Simulation summary

Q: What does r2SCAN meta-GGA give for Fr2KCl3 (space group P-3m1)?
A: The mean electron mass is 0.43 m_e.

Task: estimate the HSE06 hybrid DFT result for As incorporated on the P sublattice in SrTiP2O8 (space group C2/c) (sublattice concentration 1/8).
Answer: lattice constant a 16.69 Å, lattice constant b 5.202 Å, lattice constant c 8.224 Å, mean distance from the doped site to its 4 nearest neighbours 1.672 Å and change in volume per atom 1.020 %

Q: What does BEEF-vdW give for a thin film exposing the (10-10) face of Zr2CoGa3 (slab thickness of about 9 Å, indexed in the ordered cell, Ga atoms nearest the surface replaced with Sn)?
A: The density of states within about 0.2 eV of the Fermi level is 0.953 states/eV per atom.

Q: What does optB88-vdW give for BaPtZn (space group P63/mmc)?
A: The density of states within about 0.2 eV of the Fermi level is 0.444 states/eV per atom.

Q: What does r2SCAN+SOC give for neutral Zr on the Zn site (site 1 of 4) in ordered Hf0.25Zr0.75Zn2 (space group P3m1) (36-atom supercell)?
A: The density of states within about 0.4 eV of the Fermi level is 0.847 states/eV per atom.

Q: What does optB88-vdW give for the (111) surface of Pd (space group Fm-3m) (8.9 Å film)?
A: The work function is 5.40 eV.
Experiment gives it a work function of 5.9 eV ((111) face).

Task: estimate the TASK result for Cd incorporated on the Bi sublattice (3-fold site) in CaBi2TiO6 (space group R3) (sublattice concentration 1/6).
Answer: net spin moment of the cell 1 μB and largest spin moment on one atom 0.218 μB

Q: What does HSE06 hybrid DFT give for ZnAlAsSe (space group R3m)?
A: The computed widest gap near the Fermi level is 2.426 eV and the computed gap between filled and empty levels is 2.426 eV.

Q: What does MACE-MPA-0 (machine-learned potential) give for a two-dimensional structure of orthorhombic Sb2S3 (1L nanosheet) (remark: doubtful: it includes the strain energy of another functional's geometry)?
A: The energy of formation is -0.23 eV/atom.

Task: estimate the PBEsol+D3 result for the (010) surface of Ba5Bi2O2 (space group C2/m) (film 5.5 angstroms in thickness).
Answer: electron affinity 0.64 eV

Task: estimate the rMS-RPBEl result for neutral As on the Te site (6-fold site) in a sheet of As2Te3 (As-rich case, periodic cell with 35 atoms) (remark: doubtful: it includes the strain energy of another functional's geometry).
Answer: defect formation energy 0.90 eV

Q: What does SevenNet-0 (machine-learned potential) give for Ba8LaYO10 (space group P4)?
A: The energy of formation is -2.67 eV/atom.

Task: estimate the DFT (PBEsol) result for a neutral O vacancy (next to 1 Al, 1 Ga and 2 Mg) in Mg2Ga3AlO8 (space group C2/m) (28-atom cell, from the pure elements).
Answer: defect formation energy 5.09 eV

Q: What does HSE06 hybrid DFT give for the (010) surface of Pd3Au4Cu (space group C2/m) (10.0 Å film) (remark: doubtful: it includes the strain energy of another functional's geometry)?
A: The surface energy is 1.23 J/m2.

Q: What does HSE03 give for the (001) surface of RbTiSe2 (space group C2/c) (film 11.0 angstroms in thickness)?
A: The computed band gap is 0.81 eV.

Task: estimate the HSE06 hybrid DFT result for the (100) surface of Pd2PtGe2 (space group Cmc2_1) (film 5.7 angstroms in thickness) (remark: doubtful).
Answer: density of states within about 0.2 eV of the Fermi level 0.393 states/eV per atom

Task: estimate the r2SCAN+D3(BJ) result for a neutral Ga monovacancy in Mg2Ga2S5 (space group P-3m1) (36-atom supercell).
Answer: mean outward shift of the defect site's first shell of neighbours -0.366 Å and largest shift of a host atom 1.062 Å

Q: What does PET-OMAD-S (machine-learned potential) give for B2 PdAl (space group Pm-3m)?
A: The volume is 14.1 Å³/atom.

Q: What does r2SCAN+SOC give for Ti2Ta3Si4 (space group P2_1/c)?
A: The density of states within about 0.4 eV of the Fermi level is 0.406 states/eV per atom.

Task: estimate the HSE06 hybrid DFT result for NbB2 (space group P6_3/mmc).
Answer: computed band gap 0.00 eV
Measurements on NbB2 (AlB2 type, P6/mmm) find a band gap of 0 eV (a metal, no gap).

Q: What does HSE06 hybrid DFT give for the (100) surface of ordered Mg0.2Cd0.8Se (space group I-4) (film 14.4 angstroms in thickness)?
A: The mean distance to the nearest neighbour is 2.558 Å, the distance between the film's outermost nuclei is 14.03 Å and the shortest distance between two atoms is 2.442 Å.

Task: estimate the HSE06 hybrid DFT result for the (001) surface of Pb3Sn2Se5 (space group Immm) (film 10.7 angstroms in thickness).
Answer: computed band gap 0.39 eV

Task: estimate the DFT (PBEsol) result for a neutral In vacancy in a sheet of InTe (36-atom cell, In-rich).
Answer: defect formation energy 1.52 eV

Q: What does WC give for Au incorporated on the Pd sublattice in L10 PdHg (with 5% gold)?
A: The density of states within about 0.4 eV of the Fermi level is 0.311 states/eV per atom.

Task: estimate the r2SCAN+D3(BJ)-ATM result for Sc incorporated on the Ba sublattice (6-fold site) in mazorite (Ba3P2O8) (with 16.7% scandium).
Answer: net spin moment of the cell 1 μB

Task: estimate the r2SCANh result for Zr2TiSn2Se10 (space group P3m1).
Answer: computed widest gap near the Fermi level 0.885 eV and computed gap between filled and empty levels 0.885 eV

Task: estimate the PET-OMAD-S (machine-learned potential) result for a neutral Si monovacancy (site 2 of 2) in MoSi3C4 (space group Pmm2) (32-atom supercell, elemental reference states).
Answer: defect formation energy 4.99 eV

Q: What does r2SCAN-L give for the (010) surface of Ni7In3 (space group C2/m) (film 7.6 angstroms in thickness) (remark: doubtful: it includes the strain energy of another functional's geometry)?
A: The surface energy is 1.50 J/m2.

Q: What does TASK give for the (010) surface of MgBe2Se3 (space group Cc) (film 17.3 angstroms in thickness)?
A: The electron affinity is 1.99 eV.

Task: estimate the HSE06 hybrid DFT result for a neutral Zr monovacancy (12-fold site) in Zr6PdTe2 (space group P31m) (27-atom supercell).
Answer: density of states within about 0.4 eV of the Fermi level 0.563 states/eV per atom

Task: estimate the HSE06 hybrid DFT result for CsHgAlF6 (space group P312).
Answer: lattice constant a 5.676 Å and lattice constant c 6.272 Å

Q: What does r2SCAN+D3(BJ) give for a neutral Mg monovacancy (next to 3 S and 1 Te) in ordered MgS0.5Te0.5 (space group R3m) (64-atom supercell)?
A: The computed widest gap near the Fermi level is 2.342 eV and the computed gap between filled and empty levels is 0.000 eV.